DFT results

## anticotunnite Li2O, (001) in-plane biaxial strain of -2.4%
r²SCAN+D3(BJ)-ATM results
remark: without LO-TO splitting
highest-frequency Γ mode without LO–TO splitting: 715 1/cm
experiment: unstrained Li2O (antifluorite, Fm-3m): highest zone-centre phonon 520 cm⁻¹ (powder, Raman spectroscopy)

## C49 TiSi2 [Cmcm], +2% biaxial strain in the (100) plane
SevenNet-0 (machine-learned potential) results
remark: without LO-TO splitting
highest-frequency Γ mode without LO–TO splitting: 334 1/cm

## stannite Cu2ZnSnS4
r²SCAN results
remark: without LO-TO splitting
highest-frequency Γ mode without LO–TO splitting: 349 1/cm
experiment: Cu2ZnSnS4 (I-4): highest zone-centre phonon 352 cm⁻¹ (single crystal, polarised Raman scattering)

## Ba2STe [R-3m]
PBEsol results
remark: without LO-TO splitting
highest-frequency Γ mode without LO–TO splitting: 169 1/cm

## Ca3BSbO3 [P63/mmc]
r²SCAN results
remark: without LO-TO splitting
highest-frequency Γ mode without LO–TO splitting: 1275 1/cm

## CaZnGa2Al [I-4m2], under biaxial strain of +3% in the (001) plane, other dimensions fixed
PET-OMAD-S (machine-learned potential) results
remark: without LO-TO splitting
highest-frequency Γ mode without LO–TO splitting: 245 1/cm

## V3C2N [Immm], (001) in-plane biaxial strain of +1%
GFN1-xTB (tight binding) results
remark: without LO-TO splitting
highest-frequency Γ mode without LO–TO splitting: 509 1/cm

## PtSb2 [Fm-3m]
HSE03 results
remark: without LO-TO splitting
highest-frequency Γ mode without LO–TO splitting: 130 1/cm
experiment: PtSb2 (Pa-3): highest zone-centre phonon 202 cm⁻¹ (single crystal, 295 K, far-infrared reflectivity)